DFT results

hexagonal Fr₆Se₂IBr (space group P6̄m2) was studied in PBEsol (remark: without LO-TO splitting), where its highest-frequency Γ mode without LO–TO splitting equals 141 cm-1.

Within SevenNet-0 (machine-learned potential), trigonal CaScCu₂Pb₂ (space group P3̄m1) ((0001) biaxial strain, ε = +0.5%) is found to have a cell volume per atom of 22.9 A^3/atom.

In the lab, unstrained LaTe2 (Fe2As structure, P4/nmm) shows a density of 6.82 g/cm³. Within r2SCAN, monoclinic lanthanum ditelluride (space group C2/m) (uniaxially strained by -0.75% along [100]) is found to have a unit cell dimension a of 9.079 Å, a b lattice parameter of 5.815 Å, a c-axis lattice parameter of 8.641 Å, a crystallographic density D_x of 5.834 g/cm^3, an avg. NN distance r_NN of 3.125 Å and a d_min(Te–first shell) of 2.865 Å.

orthorhombic Zn₂OS (space group Pmmn) was studied in mBEEF, where its ΔH_f equals -0.96 eV per atom.

rhombohedral MnMgC₂O₆ (space group R3̄) was studied in r2SCAN, where its softest optical mode frequency at q = 0 (negative if unstable) equals 177.6 cm-1.

Experimentally, GaP (F-43m) at ambient pressure has a volume of 20.24 Å³/atom (diffraction). Within PBEsol+D4, 2H-gallium(III) phosphide (at 1.5 GPa) is found to have a cell volume per atom of 19.4 A^3/atom.

cubic YRhPdZn (space group F4̄3m) was studied in SevenNet-0 (machine-learned potential), where its softest optical mode frequency at q = 0 (negative if unstable) equals 80.56 cm-1.

Within PBEsol+SOC, tetragonal Sc₃Pd₂Mg (space group P4/mmm) (same cell size and shape as Sc₃Pd₂Zn) (remark: doubtful: the average over energy may be far from the value at the Fermi level itself, and can even change the other way) is found to have a mean density of states in a window of roughly ±0.2 eV centred on E_F of 0.707 states/eV per atom.

Measurements on unstrained AlPO4 (phase not stated) find a density of 2.56 g/cm³ (specific gravity). cristobalite-type aluminum orthophosphate (space group I4̄) (uniaxially strained by +1.5% along [100]) was studied in HSE06, where its c-axis lattice parameter equals 7.370 Å, its crystallographic density D_x equals 2.077 g/cm^3 and its mean lateral strain ε_lat equals 0.109 %.

Within r2SCAN, cubic In₄Ni₄Bi₃Sb (space group P4̄3m) is found to have a crystallographic density D_x of 9.370 g/cm^3, an avg. NN distance r_NN of 2.715 Å, a unit cell dimension a of 6.347 Å, a mean separation ⟨d⟩ between antimony and its 4 closest neighbors of 2.646 Å and a mean separation ⟨d⟩ between bismuth and its 4 closest neighbors of 2.784 Å.

tetragonal HfZrMoGa (space group P4mm) was studied in SevenNet-0 (machine-learned potential), where its polycrystalline shear modulus in the Voigt-Reuss-Hill approximation equals 22.96 GPa, its polycrystalline Young's modulus (Hill) equals 65.14 GPa, its C11 equals 176.6 GPa, its C12 equals 137.2 GPa, its C13 equals 127.2 GPa and its C33 equals 126.7 GPa.

Within r2SCAN, tetragonal Rb₂SeO₂F₄ (space group I4/mmm) is found to have a softest optical mode frequency at q = 0 (negative if unstable) of 64.56 cm-1, a mean electronic dielectric constant ε_∞ of 2.155, a n_∞ (orientational average) of 1.468 and an optical birefringence (extraordinary minus ordinary) of 0.023.

Within r2SCAN, NdInOSe2 (space group P4/nmm) is found to have a magnetic moment per atom of 0.60 Bohr magnetons per atom.

Within N12, β-cristobalite SiO2 (space group I-42d) (+3% shear strain between [110] and [001]) is found to have a softest optical mode frequency at q = 0 (negative if unstable) of 52.59 cm-1.

monoclinic RbAg₂AuS₂ (space group C2/m) ((010) biaxial strain, ε = -1.6%) was studied in DD-RSH-CAM+SOC, where its calculated bandgap equals 3.15 eV.

Within PBEsol, tetragonal CdZn₂S₃ (space group I4̄m2) ((001) biaxial strain, ε = +0.75%) is found to have a hole conductivity effective mass (directional harmonic mean) of 0.342 m_e, an energy relative to the unstrained structure of 0.468 meV/atom and a mean in-plane stress (negative in compression) of 0.552 GPa.